Computed values

Task: estimate the r2SCAN+rVV10 result for chalcopyrite copper aluminium diselenide.
Answer: E_f -0.7 eV atom⁻¹

Q: What does Boltzmann equation in r2SCAN, with Be's mass set to 27 give for BeAl2SiN4 in I-4, no. 82 (temperature: 300, grain: 20, mass of: Be, mass: 27.0)?
A: The wave-like tunneling fraction of the lattice thermal conductivity at 300 K from the Boltzmann transport equation in r2SCAN with the mass of one element altered is 0.00 %, the four-phonon contribution to the total scattering rate of heat-carrying phonons at 300 K with one element's mass modified (BTE, r2SCAN) is 2.0 %, the phonon mean free path at 50% cumulative lattice thermal conductivity at 300 K (BTE, r2SCAN, one element's mass changed) is 118.2 nm, the BTE-calculated LTC along the a axis at 300 K using r2SCAN with one element assigned a different mass is 84.82 W/mK, the b-axis lattice thermal conductivity at 300 K (BTE, r2SCAN) with the atomic mass of one element changed is 84.82 W/mK and the r²SCAN Boltzmann transport lattice thermal conductivity κ_lat along c at 300 K with an artificial mass for one element is 76.81 W/mK.

Q: What does HSE06+D3 give for Zn4InPTe4 in R3m?
A: The calculated E_gap is 1.5 eV.

Q: What does HSE06 give for Lu2CrTh3O12 in Cm, no. 8?
A: The calculated E_gap is 2.7 eV.

Q: What does r²SCAN give for ScTiPd3 in I4mm, no. 107?
A: The magnetic moment per atom is 0.0 Bohr magnetons per atom.

Q: What does PBEsol give for SrCu2Ga in R-3m?
A: The E_f is -0.2 eV atom⁻¹.

Task: estimate the Boltzmann equation in r2SCAN+rVV10, with Cs's mass set to 300 result for CsBaP in Pnma (temperature: 300, mass of: Cs, mass: 300.0).
Answer: wave-like tunneling fraction of the lattice thermal conductivity at 300 K from the Boltzmann transport equation in r2SCAN with the mass of one element altered 5.77 %, four-phonon contribution to the total scattering rate of heat-carrying phonons at 300 K with one element's mass modified (BTE, r2SCAN) 14.8 %, phonon mean free path at 50% cumulative lattice thermal conductivity at 300 K (BTE, r2SCAN, one element's mass changed) 44.8 nm, BTE-calculated LTC along the a axis at 300 K using r2SCAN with one element assigned a different mass 0.96 W/mK, b-axis lattice thermal conductivity at 300 K (BTE, r2SCAN) with the atomic mass of one element changed 1.36 W/mK and r²SCAN Boltzmann transport lattice thermal conductivity κ_lat along c at 300 K with an artificial mass for one element 1.19 W/mK

Q: What does r²SCAN give for CsKLiBiO3 in P21/m, no. 11?
A: The E_f is -1.6 eV atom⁻¹.

Q: What does r²SCAN give for Ti3Mo3Si2 in R32, no. 155?
A: The atomic volume is 15 Å³/atom.

Q: What does r²SCAN give for Hf4Sb5Te3 in Pmm2, no. 25?
A: The magnetic moment per atom is 0.0 Bohr magnetons per atom.

Q: What does r²SCAN give for Sr2IrIn2As3(20-23) in P-6m2, no. 187?
A: The γ_surf is 0.8 J/m².

Q: What does r²SCAN give for TiWRe2(01-15) in R-3m, no. 166?
A: The γ_surf is 3.6 J/m².

Task: estimate the r2SCAN+U+rVV10 result for WOF6 in Cm, no. 8.
Answer: density 4.57 g/cm^3 and energy above the convex hull of competing phases 317 meV per atom

Q: What does perturbation theory (r2SCAN) give for CdSb2 in Pna21, no. 33 (temperature: 900, bands: hse06, carriers: electrons, doping: 19)?
A: The electronic contribution to the dielectric constant as entered in AMSET is 12.1.

Q: What does r2SCAN+rVV10 give for LiCdGa3As4(2 2 1) in P-43m, no. 215 (remark: may be polar)?
A: The γ_surf is 0.9 J/m².

Task: estimate the HSE06 with spin-orbit coupling where it matters, averaged at 300 K result for TlPbF3 in R3m, no. 160.
Answer: average effective mass of holes with the HSE06 hybrid functional 1.86 m₀

Q: What does HSE06 give for (NO)(AsF6) in I213?
A: The calculated E_gap is 5.1 eV.

Q: What does r²SCAN give for In3SnO6 in R-3, no. 148?
A: The electron-phonon resistivity at 300 K is 17 micro-ohm cm.

Task: estimate the r²SCAN result for NbIr2B2 in Imm2, no. 44.
Answer: E_f -0.5 eV atom⁻¹

Q: What does r²SCAN give for Mg3Rh3In(11-20) in R-3m, no. 166?
A: The γ_surf is 1.5 J/m².

Q: What does r2SCAN+rVV10 give for Zr2Se3 in C2/m, no. 12?
A: The calculated E_gap is 0.0 eV.

Q: What does a photodiode's simulation (drift-diffusion, with HSE06's gap and carriers and r2SCAN's spectrum) give for BaMg2Bi2 in P-3m1 (wavelength: 980, thickness: 1000, diameter: 20, bias: 1, gap: HSE06, bands: hse06)?
A: The photodiode cut-off frequency is 24.75 GHz, the photodiode quantum efficiency (QE) at 980 nm is 98 %, the η × f_3dB is 24.15 GHz and the photodiode saturation current density is 1897.9 A/cm².

Q: What does Boltzmann equation in PET-MAD, on a structure that the potential relaxed and DFT didn't give for Zn4SbPI2 in I-42m, no. 121 (temperature: 300)?
A: The off-diagonal fraction κ_OD/κ_L at 300 K (phonon Boltzmann transport, MLFF) is 9.35 %, the relative weight of the four-phonon channel in the scattering of phonons that carry heat, from MLIP-based Boltzmann transport at 300 K is 16.1 %, the cutoff MFP giving half of the total lattice thermal conductivity at 300 K by the BTE with a machine-learned force field is 16.4 nm, the κ_ph(300 K) along a from Boltzmann transport with a machine-learned force field is 1.74 W/mK, the lattice contribution to the thermal conductivity along b at 300 K (Boltzmann transport, ML interatomic potential) is 1.74 W/mK and the c-axis κ_lat at 300 K from Boltzmann transport with a machine-learned force field is 1.01 W/mK.

Q: What does r2SCAN+U give for Ni5HfO4(BO3)2 in Pnma, no. 62?
A: The density is 6.17 g/cm^3 and the energy above the convex hull of competing phases is 2 meV per atom.

Task: estimate the r²SCAN result for Ir4Si3 in R-3m, no. 166.
Answer: magnetic moment per atom 0.0 Bohr magnetons per atom

Q: What does r2SCAN+rVV10 give for Tl4Zr3Te8 in P4132, no. 213?
A: The B_0 is 29 GPa.

As measured, As2S3 (P21/c) has a density of 3.48 g/cm³ (orpiment, specific gravity). As measured, As2S3 (phase not stated) has a cohesive energy of 3.32 eV per atom (heats of formation).
Q: What does r2SCAN+rVV10 give for orpiment (As2S3) in P21/c?
A: The density is 3.44 g/cm^3 and the atomisation energy per atom is 3.24 eV atom⁻¹.

Task: estimate the Boltzmann equation in the hybrid HSE06 result for HgZn2Be7Te10 in P-4m2, no. 115 (temperature: 300).
Answer: direction-averaged lattice thermal conductivity κ_lat at 300 K from the HSE06 phonon BTE 8.08 W/mK, smallest eigenvalue of κ_lat (HSE06, phonon BTE, T = 300 K) 2.93 W/mK, max/min LTC anisotropy at 300 K (DFT-HSE06 + BTE) 3.63, average phonon linewidth-to-frequency ratio at 300 K from the Boltzmann transport equation with HSE06 0.82 % and fractional contribution of the wave-like channel to κ_ph at T = 300 K (BTE, HSE06 force constants) 1.58 %

Q: What does HSEsol give for GaAl3Se4 in P3m1, no. 156?
A: The calculated min. direct gap is 2.79 eV, the calculated SOC-corrected band gap is 1.98 eV, the density is 3.84 g/cm^3 and the energy above the convex hull of competing phases is 46 meV per atom.

As measured, VP2O7 (P21) has a volume of 12.38 Å³/atom (diffraction).
Task: estimate the r2SCAN+U result for VP2O7 in Fdd2.
Answer: atomic volume 13 Å³/atom

Q: What does r²SCAN give for LiMgTi2TaC2O3 in P21/m?
A: The density is 6.31 g/cm^3, the energy above the convex hull of competing phases is 51 meV per atom, the atomisation energy per atom is 6.49 eV atom⁻¹ and the Fermi-level density of states is 0.14 per eV per atom.

Task: estimate the PBEsol result for the (0001) surface of MgHfO2 in P63/mmc.
Answer: γ_surf 1.7 J/m²